DFT results

| crystal | space group | system | method | result | measured |
|---|---|---|---|---|---|
| PaScBa2O6 | Fm-3m, cubic | - | r²SCAN | energy given off on taking up CO2 1.89 eV per molecule; mass that the first step takes up as CO2 6.8 % | - |
| half-Heusler RuTaSb | - | - | r2SCAN with spin-orbit coupling | overall share of the conduction edge's spins on one axis in r2SCAN 33 %; valley splitting of the valence edge in r2SCAN 0.000 meV | - |
| NbTlO4 | P2/c, monoclinic | - | r²SCAN | density 7.80 g/cm³; energy above competing phases -28 meV/atom; cohesive energy 5.35 eV/atom | - |
| aluminum arsenate (AlAsO4) | C2221, orthorhombic | - | r²SCAN | density 3.03 g/cm³; energy above competing phases 12 meV/atom; cohesive energy 5.13 eV/atom | AlAsO4 (trigonal, P3121): density = 3.25 g/cm³ (298 K) |
| ZrRb2Br6 | Fm-3m, cubic | - | HSE06 | computed band gap 3.77 eV | - |
| Pd2LaGe2 | I4/mmm, tetragonal | - | r²SCAN | formation energy -0.87 eV per atom | - |
| InKP2 | P-421m, tetragonal | - | r2SCAN+rVV10 | formation energy -0.40 eV per atom | - |
| RbCeSe4 | P4/nbm | - | r²SCAN | computed least direct gap 0.75 eV | - |
| Hf2LaTlS6 | Pmc21, orthorhombic | - | r2SCAN+rVV10 | static dielectric constant 34.9 | - |
| AgAsSe2 | P21/c, monoclinic | - | HSE06 | computed least direct gap 0.74 eV | AgAsSe2 (rocksalt (B1), Fm-3m): band gap = 0.9 eV |
| TiGdN2 | R-3m, rhombohedral | - | PBE | net magnetic moment 1.70 μB per atom | - |
| CrIn2AsTe3 | R3m, rhombohedral | - | r²SCAN | computed band gap 0.46 eV | - |
| BaRu4Sb12 | Im-3 | no spin | r²SCAN | formation energy -0.39 eV per atom | - |
| VCrTe4 | P2/m, monoclinic | - | r²SCAN | density 6.53 g/cm³; energy above competing phases 25 meV/atom; cohesive energy 3.31 eV/atom; states at Fermi level 0.24 per eV per atom | - |
| sodium ozonide (NaO3) | Imm2, orthorhombic | - | r²SCAN | volume 13.0 Å³ per atom | volume = 13.33 Å³/atom (diffraction) |
| OsTiBaKO6 | P4/nmm, tetragonal | - | r2SCAN+U | density 6.79 g/cm³; energy above competing phases 6 meV/atom | - |
| CsCl-type thallium iodide | Pm-3m, cubic | - | the learned potential PET-MAD | height above the crystal of the lowest other structure found, as a learned potential alone relaxes both -9 meV per atom | - |
| RhTi6Ge | F4132, cubic | - | PBEsol | computed band gap 0.00 eV | - |
| SrAs2O6 | P-31m | - | PBEsol, Reuss's bound at 300 K | Reuss bulk modulus at 300 K by PBEsol 107 GPa | - |
| Zr3Hf3N | R3, rhombohedral | - | PBEsol | density 10.05 g/cm³; states at Fermi level 0.73 per eV per atom | - |
| Mg3Ir2Ga3 | P-6m2 | - | PBE | volume 17.1 Å³ per atom | - |
| NaSr2ReH6 | Fm-3m | - | r²SCAN | density 5.37 g/cm³; cohesive energy 3.10 eV/atom | - |
| Na2(OH)2·3H2O | P2, monoclinic | - | r2SCAN+rVV10 | net magnetic moment 0.00 μB per atom | - |
| L12 Pt3Ti | Pm-3m, cubic | - | r²SCAN | volume 15.1 Å³ per atom | volume = 14.80 Å³/atom (diffraction) |
| VOHBr | I41md, tetragonal | - | r2SCAN+U | largest altermagnetic splitting 0.11 eV; mean altermagnetic splitting 0.022 eV; lead of the best altermagnetic order over the best other 3.5 meV per magnetic atom | - |
| Sc2CaCs2S5 | R3m, rhombohedral | - | HSE06 | computed band gap 1.76 eV | - |
| TaRb2O3F | I4mm, tetragonal | - | HSEsol | computed band gap 3.74 eV | - |
| Pt2CeSi | Cmcm, orthorhombic | - | PBEsol | log10 of the Kondo temperature in K 2.1; share of the time for which Ce's 4f shell is empty, in the Kondo model 5 %; mean strength of the 4f shell's mixing over the 3 eV below the Fermi level 105 meV | - |
| NiSnO2(OH)2 | P21 | - | r2SCAN+rVV10 | net magnetic moment 0.00 μB per atom | - |
| FeLi2NaF6 | Fm-3m, cubic | - | r2SCAN+U | computed least direct gap 3.95 eV | - |
| K2AgFeBr6 | P21/c | - | r2SCAN+rVV10 | largest atomic moment 3.89 μB; magnetisation 0.00 T; lead of parallel spins over the best other order -45 meV per magnetic atom | - |
| MnBeSiTe4 | I-4, tetragonal | - | r2SCAN+rVV10 | volume 29.0 Å³ per atom | - |